Computed values

## orthorhombic Fe3N (C2221)
r²SCAN results
volume: 10.5 Å³/atom
experiment: Fe3N (P6322): volume 10.58 Å³/atom (diffraction)